First-principles data

GGA-PBEsol predicts that ordered Mg$_{0.75}$Zn$_{0.25}$O (No. 221) has a K$_0$ of 168 GPa.
rev-vdW-DF2 gives 2H-WS$_2$ a lattice constant a of 3.170 Å, a c of 12.40 Å, a crystallographic density D$_x$ of 7.633 g/cm3 and a ⟨d$_{NN}$⟩ of 2.416 Å. In the lab, WS2 (P63/mmc) shows a = 3.154, c = 12.362 Å (tungstenite) and a density of 7.5 g/cm³ (tungstenite, hexagonal, 283 K).
GGA-PBE predicts that titanium niobium oxide (Ti$_3$NbO$_8$) (No. 115) has a net magnetic moment μ of 0.07 μB per atom.
PET-OMat-S (machine-learned potential) gives ordered Ge$_{0.25}$Si$_{0.75}$ (No. 12) a volume per atom of 21.1 Å^3/atom.
PET-MAD-S 1.6 (machine-learned potential) gives ordered In$_{0.4}$Ga$_{0.6}$Sb (No. 160) a lowest zone-centre optic mode frequency (negative when imaginary) of 28.48 cm-1.
GGA-PBEsol predicts that scandium gallium aluminum nitride (Sc$_3$GaAl$_2$N$_6$) (No. 156) has a m$_e$* of 0.34 m0.
GGA-PBEsol gives barium sulfide (BaS$_2$) (No. 139) a volume per atom of 27.3 Å^3/atom. Experiment gives BaS2 (C2/c) a volume of 29.04 Å³/atom (diffraction).
LAK predicts that Na$_2$V$_3$S$_6$Te (No. 189) has an electronic density of states near the Fermi level (within about 0.4 eV) of 0.418 states/eV per atom.
TASK predicts that Zr$_3$Se$_2$S$_4$ (No. 2) (-0.5% biaxial strain in the (001) plane) has a harmonic average of the effective mass of holes over crystal directions of 0.805 m0.
r²SCAN gives silver rhenium oxide (AgReO$_4$) (No. 88) (remark: doubtful) a harmonic average of the effective mass of holes over crystal directions of 2.236 m0.
SevenNet-l3i5 (machine-learned potential) gives intermetallic PdCoPt$_3$Ni$_3$ (No. 115) a C$_{44}$ of 109.6 GPa.
GGA-PBEsol predicts that PbZnSeTe (No. 160) has a crystallographic density D$_x$ of 7.847 g/cm3, a ⟨d$_{NN}$⟩ of 2.838 Å, a lattice constant a of 4.130 Å, a c of 20.59 Å and a ⟨d$_{NN}$⟩ (Zn site, 6-fold coordination) of 2.785 Å.
r²SCAN gives scandium indium gallium oxide (ScInGa$_2$O$_6$) (No. 164) a m$_e$* of 0.32 m0.
SevenNet-l3i5 (machine-learned potential) gives W2Re (Fmmm) (-1% biaxial strain in the (001) plane) an elastic strain energy of 5.474 meV per atom and an average in-plane normal stress (+ tensile, − compressive) of -5.680 GPa.
MACE-MPA-0 (machine-learned potential) gives tin oxide (SnO$_2$) (No. 12) a volume per atom of 14.5 Å^3/atom. Experiment gives SnO2 (P42/mnm) a volume of 11.91 Å³/atom (diffraction).
SevenNet-l3i5 (machine-learned potential) gives lithium copper fluoride (Li$_4$CuF$_5$) (No. 139) a K$_0$ of 63 GPa.